rutile germanium oxide was studied in DFT-PBEsol, where its C33 equals 534.1 GPa, its C44 equals 142.0 GPa, its highest phonon frequency at q = 0 for the cell used in the calculation equals 817.3 cm⁻¹, its ν_VRH equals 0.258, its polycrystalline longitudinal sound velocity equals 8.134 km/s and its speed of sound (shear waves, polycrystal) equals 4.646 km/s. Measurements on GeO2 (P42/mnm) find a C33 of 599.4 GPa (single crystal, ultrasonics), a C44 of 161.5 GPa (rutile structure, 298 K), a Poisson's ratio of 0.256 (rutile, 293 K, Hill average of single-crystal elastic constants, ultrasonic pulse), a longitudinal speed of sound of 8.56 km/s (rutile, 293 K, Hill average of single-crystal elastic constants, ultrasonic pulse) and a transverse speed of sound of 4.9 km/s (rutile, 298 K).
Within DFT-PBEsol, tetragonal ordered Ga0.25Al0.75N in No. 115 is found to have a C33 of 278.5 GPa, a C44 of 171.5 GPa, a ν_VRH of 0.256, a hardness (Vickers, empirical estimate) of 17.45 GPa, a polycrystalline longitudinal sound velocity of 9.371 km/s and a speed of sound (shear waves, polycrystal) of 5.368 km/s.